First-principles data

GeRuSe4 [Cmmm] (at 2 GPa) was studied in PBE, where its density of electronic states g(E) within roughly 0.2 eV on either side of the Fermi level equals 0.790 states/eV per atom. MnPO₂S₂ [Pm, #6] (at p = 8 GPa) was studied in PBEsol, where its mean atomic volume equals 11 Å³ per atom. LaFeO3 [R-3c] (started as R-3c) was studied in PBEsol, where its mean atomic volume equals 11 Å³ per atom. When LaFeO3 (Pnma) is measured, the volume is 12.10 Å³/atom (50 K, diffraction). Within r2SCAN, barium iron tantalate (Ba₂FeTaO₆) [P4/mmm, #123] (nonmagnetic calculation) (remark: doubtful: it includes the strain energy of another functional's geometry) is found to have an E − EFM (reference started ferromagnetic) of 1833 meV per Fe atom. CrSb2 [Fdd2] (-3% biaxial strain in the (010) plane) was studied in PBE, where its density of electronic states g(E) within roughly 0.4 eV on either side of the Fermi level equals 0.350 states/eV per atom, its highest spin moment of any atom equals 2.521 Bohr magnetons and its mean biaxial stress (tension positive) equals -5.059 GPa. Measurements on unstrained CrSb2 (orthorhombic marcasite, Pnnm) find an ordered moment of 1.9 μB (for Cr, neutron diffraction). Within PBEsol, nitratine (NaNO3) [R-3c] (+1.2% biaxial strain in the (0001) plane) is found to have a static dielectric constant κ of 6. As measured, unstrained NaNO3 (R-3c) has a static permittivity of 5.2 (293 K). Within PBE, Ta₂VMoP₄ [Pm, #6] (uniaxial [010] strain of +1%) is found to have a density of electronic states g(E) within roughly 0.2 eV on either side of the Fermi level of 0.397 states/eV per atom, an E_strained − E_unstrained of 0.893 meV atom⁻¹ and a longitudinal stress in uniaxial tension (+) or compression (−) of 1.882 GPa. antifluorite Be₂Si ((001) biaxial strain, ε = -0.5%) was studied in r2SCAN, where its calculated band-gap energy equals 0.0 eV. Ti₂Pt₂GeSi [P-4m2, #115] ((001) biaxial strain, ε = +1.5%) was studied in r2SCAN, where its E_strained − E_unstrained equals 5.039 meV atom⁻¹ and its mean biaxial stress (tension positive) equals 3.125 GPa. Within PBEsol, Sr2NbTiO6 [P4/mmm] (at 12 GPa) is found to have a mean atomic volume of 12 Å³ per atom. CoAg [P4mm, #99] was studied in SCAN, where its total magnetic moment per atom equals 0.9 μ_B/atom. IrAgCu [Imm2, #44] (at p = 3 GPa) was studied in LDA, where its density of electronic states g(E) within roughly 0.2 eV on either side of the Fermi level equals 0.726 states/eV per atom and its Fermi-surface average of vF equals 4.573 10⁵ m/s. PbReS₂Se₂ [P3m1, #156] was studied in MS2 (remark: doubtful: it includes the strain energy of another functional's geometry), where its ΔHf equals 0.1 eV/atom. Within MACE-MPA-0 (machine-learned potential), Ba₂ZrNbO₆ [P4/mmm, #123] (remark: without LO-TO splitting) is found to have a top zone-centre optical mode of 586 cm⁻¹. A freestanding sheet of titanium(III) fluoride (TiF₃) was studied in HSE06 (remark: doubtful: this k-mesh is coarse for a metal), where its electron affinity (EA) equals 3.9 eV. Within r2SCAN, K₂CoMnF₈ [P2₁/c, #14] is found to have a highest spin moment of any atom of 3.670 Bohr magnetons. Within PBE, a freestanding sheet of indium monoselenide (InSe) (+2.4% in-plane uniaxial strain perpendicular to the shortest lattice vector, other dimensions fixed) is found to have an electron affinity (EA) of 4.6 eV. Sn₃Ge₃N₈ [C2, #5] (uniaxial [100] strain of +0.5%) was studied in PBE, where its effective mass of electrons equals 0.11 m₀. thiogallate-type cadmium thioaluminate (+2.4% (110) biaxial strain, out-of-plane dimension fixed) was studied in PBE0@PBE, where its calculated Eg^dir equals 4.444 eV. As measured, unstrained CdAl2S4 (tetragonal, I-4) has a band gap of 4.2 eV (approximate). Ga₃P₂As [P3m1, #156] was studied in SevenNet-l3i5 (machine-learned potential), where its mean atomic volume equals 22 Å³ per atom. Ga₄AsP₃ [P-43m, #215] (uniaxial [110] strain of -1.2%) was studied in PBE, where its crystallographic density Dx equals 4.338 g/cm3, its average distance from each atom to its closest neighbor equals 2.392 Å, its d_min(As–first shell) equals 2.443 Å, its maximum first-shell bond length around arsenic equals 2.452 Å and its avg. transverse strain εT equals 0.256 %. Within RPBE, BaSrNb4O12 [P2/m] (remark: doubtful) is found to have an effective mass of electrons of 4.59 m₀. hcp iridium [P6₃/mmc, #194] ((0001) biaxial strain, ε = -2%) was studied in PBEsol (remark: doubtful), where its E_strained − E_unstrained equals 24.39 meV atom⁻¹. Ag₃Pd₃Sn₂ [Pm, #6] (cell parameters taken from Ag₃Cu₃Sn₂) was studied in AM05, where its density of electronic states g(E) within roughly 0.2 eV on either side of the Fermi level equals 0.338 states/eV per atom.